Calculated properties

Task: estimate the r2SCAN result for Mg7Ga4 in #187.
Answer: volume 20.0 Å³ per atom

Task: estimate the r2SCAN+rVV10 result for CsIn2Br3 in #26.
Answer: volume 36.1 Å³ per atom

Q: What does r2SCAN give for Co5Ga6 in #71?
A: The volume is 12.4 Å³ per atom.

Q: What does r2SCAN+rVV10 give for Pt5ZnAs in P4/mmm?
A: The volume is 15.5 Å³ per atom.

Q: What does r2SCAN+rVV10 give for TiMo3As4 in #6?
A: The volume is 16.3 Å³ per atom.

Task: estimate the r2SCAN+rVV10 result for Y2BC2 in #139.
Answer: volume 14.3 Å³ per atom

Q: What does r2SCAN give for BaMg2O3 in #36 (no spin)?
A: The volume is 15.2 Å³ per atom.

Task: estimate the r2SCAN result for Sr3Zr2O7 in #68.
Answer: volume 14.8 Å³ per atom

Task: estimate the r2SCAN+U+rVV10 result for Cu2VO3(PO4) in Cc.
Answer: volume 11.9 Å³ per atom

Q: What does r2SCAN give for Pr3ScCo8As8 in P4/mmm?
A: The volume is 16.3 Å³ per atom.

Q: What does r2SCAN give for NaCaBN2 in #62?
A: The volume is 14.5 Å³ per atom.

Task: estimate the r2SCAN result for Ti7VO8(SO4)8 in #1.
Answer: volume 13.3 Å³ per atom

Q: What does r2SCAN give for LuMg2SbO6 in #146?
A: The volume is 11.5 Å³ per atom.

Q: What does HSE06 give for La2MgSnO6 in #148?
A: The volume is 12.8 Å³ per atom.

Q: What does r2SCAN+rVV10 give for AgBi2S3Cl in #11?
A: The volume is 23.1 Å³ per atom.
In the lab, it shows a volume of 23.39 Å³/atom (diffraction).

Q: What does r2SCAN+rVV10 give for rock-salt PbSe in Fm-3m?
A: The volume is 29.0 Å³ per atom.
In the lab, PbSe (Fm-3m) shows a volume of 28.45 Å³/atom (120 K, diffraction).